{"formula": "V6CoGa", "sg": "P-4m2, no. 115", "xc": "DFT (r2SCAN)", "maximum local moment m_max [Bohr magnetons]": 0.30, "saturation magnetic polarisation Js [T]": 0.01, "unsigned degree of spin polarisation at EF [%]": 4}
{"formula": "CuV2O6", "sg": "P21/c, no. 14", "xc": "r2SCANh", "maximum local moment m_max [Bohr magnetons]": 0.73, "saturation magnetic polarisation Js [T]": 0.00, "magnetic energy difference ΔE = E_other − EFM (lowest-energy other order) [meV per magnetic atom]": -1, "observed": "CuV2O6 (P-1): ordered moment 0.72 μB (for Cu, assuming one of two possible magnetic structures, extrapolated to 0 K, by neutron diffraction, on a powder)"}
{"formula": "Fe3ZnSn2", "sg": "P6/mmm, no. 191", "xc": "DFT (r2SCAN)", "maximum local moment m_max [Bohr magnetons]": 2.59, "saturation magnetic polarisation Js [T]": 0.00, "unsigned degree of spin polarisation at EF [%]": 0.00, "magnetic energy difference ΔE = E_other − EFM (lowest-energy other order) [meV per magnetic atom]": -42}
{"formula": "CuNiVO4", "sg": "Cmcm, no. 63", "xc": "DFT (r2SCAN)", "maximum local moment m_max [Bohr magnetons]": 1.61, "saturation magnetic polarisation Js [T]": 0.00, "magnetic energy difference ΔE = E_other − EFM (lowest-energy other order) [meV per magnetic atom]": -7}